Simulation summary

Compound, Symmetry, System, Method, Remark, Result, measured
Ga4NbSe8, C2/m, -, N12, -, calculated band gap 0.0 eV, -
carbon diselenide (CSe2), Pa-3, at a pressure of 6 GPa, vdW-DF2, -, mean electron effective mass 1.70 electron masses, -
Sn2SiGe2, R3m, -, SevenNet-0 (machine-learned potential), -, elastic constant C44 11.30 GPa; Poisson's ratio (Hill average) 0.382; Vickers hardness (empirical estimate) 1.710 GPa; longitudinal speed of sound in a polycrystal 3.478 km/s; transverse speed of sound in a polycrystal 1.518 km/s; elastic Debye temperature 168.5 K, -
ReNiSn, P-43m, at a pressure of 5 GPa, r2SCAN, doubtful, lattice constant a 5.803 Å; density 12.36 g/cm³; mean distance to the nearest neighbour 2.504 Å; shortest distance from Ni to its first shell of neighbours 2.486 Å; longest distance from Ni to its first shell of neighbours 2.540 Å; change in volume -2.990 %, -
TaSe5, Cmcm, (100)-plane biaxial strain: +1%, r2SCAN+D3(BJ), -, volume 25 Å³ per atom, -
Ti3RuCoCu, I4/mmm, I4/mmm order with 80% unlike pairs, MACE-MPA-0 (machine-learned potential), -, energy relative to the P4mm order 9.081 meV/atom, -
Sc2Cu2Ga, P4/mbm, uniaxial [110] strain of +1.2%, r2SCAN, doubtful, density of states within about 0.2 eV of the Fermi level 0.674 states/eV per atom; energy relative to the unstrained cell 0.895 meV/atom, -
CuRh2Te4, Fd-3m, -, MACE-MPA-0 (machine-learned potential), -, formation energy -0.4 eV per atom, -
Ni5Cu7, P3m1, (0001)-plane biaxial strain: -1.2%, vdW-DF2, -, density of states within about 0.4 eV of the Fermi level 0.927 states/eV per atom; spin polarisation near the Fermi level -25.29 %; largest spin moment on one atom 0.369 μB, -
calcium phosphide (Ca3P2), P6_3/mmc, -, GLLB-SC, doubtful, mean electron effective mass 0.91 electron masses, -
Sc3Ga, I4/mmm, -, TPSS, doubtful: it includes the strain energy of another functional's geometry, energy relative to the P63/mmc structure 52.85 meV/atom, -
carbon dioxide (CO2), P6_222, -, M06, -, calculated band gap 9.5 eV, -
TiTaCo3Ni, R3m, -, r2SCAN, doubtful, net magnetic moment 0.5 μB per atom, -
BiTlF6, Fm-3m, uniaxial [001] strain of +1.2%, HSE06, -, mean electron effective mass 0.42 electron masses, -
TaAu6Ni, P4/mmm, -, r2SCAN, -, density 17.62 g/cm³; mean distance to the nearest neighbour 2.845 Å; lattice constant a 4.096 Å; lattice constant c 7.982 Å; mean distance from the Ta site to its 12 nearest neighbours 2.892 Å, -
LiCd2InSe4, I-42m, "(001) biaxial strain, ε_∥ = +3%, ε_⊥ = 0", HSE06, -, mean distance to the nearest neighbour 2.649 Å; shortest distance from Li to its first shell of neighbours 2.668 Å; longest distance from Li to its first shell of neighbours 2.668 Å, -
BeSb2, P2_1/c, at a pressure of 5 GPa, PBEsol, -, hole mass (harmonic mean over directions) 0.246 m_e, -
La2MnZnAs2S2, P-4m2, +1% biaxial strain in the (100) plane, PBEsol, -, net magnetic moment 0.0 μB per atom, -
Ru2O2BrF3, C2, -, PBEsol+DMFT, -, largest lasting moment of a d shell in the paramagnet 0.164 μB; largest instantaneous moment of a d shell 1.450 μB; mass enhancement of the quasiparticles 1.233, -
ScMnPt2, P4/mmm, (001)-plane biaxial strain: -1.2%, WC, -, net magnetic moment 1.0 μB per atom, -
PdNi12Ag3, P4/mmm, -, EAM (force field), -, shear modulus (Hill average) 42.17 GPa; Young's modulus (Hill average) 113.8 GPa; elastic constant C11 156.8 GPa; elastic constant C12 111.4 GPa; elastic constant C13 109.7 GPa; elastic constant C33 154.5 GPa, -
Ca4ZnTe4S, Immm, -, evGW0@r2SCAN, -, calculated band gap 2.0 eV, -
Ba3NbFe2S9, P-3m1, at a pressure of 0.5 GPa, OFR2, -, calculated band gap 0.0 eV, -
SrCaPd2CuGe3, P1, -1% uniaxial strain along [001], r2SCAN, -, lattice constant a 6.158 Å; lattice constant b 6.162 Å; lattice constant c 8.769 Å; density 6.409 g/cm³; mean distance to the nearest neighbour 2.627 Å; shortest distance from Cu to its first shell of neighbours 2.385 Å, -
WAlO4, Cmmm, -, r2SCAN, -, volume 10 Å³ per atom, WAlO4 (C2/m): volume 9.78 Å³/atom (diffraction)
BaSrZr2O6, R3m, at a pressure of 15 GPa, HSE06+BSE, -, refractive index at 589 nm with excitons 2.199, -
Ta2Se5, Pmmn, (001)-plane biaxial strain: -2%, r2SCAN+D3(BJ), -, volume 31 Å³ per atom, -
PbGeS2O8, R-3m, -, HSE06, -, formation energy -1.4 eV per atom, -
Ni5GeAs, P4/mmm, -, HSE06, -, density of states within about 0.2 eV of the Fermi level 0.345 states/eV per atom, -
yttrium disulfide (YS2), C2/m, keeping the LuS2 lattice, r2SCAN, -, bulk modulus 96 GPa, -
ordered chalcopyrite zinc tin phosphide, -, -, PBEsol+D3, -, calculated band gap 1.0 eV, "band gap 1.45 eV (chalcopyrite, 300 K, direct, undoped)"
Ta2PdNi3Al2, P3m1, -, PET-OMat-S (machine-learned potential), -, formation energy -0.5 eV per atom, -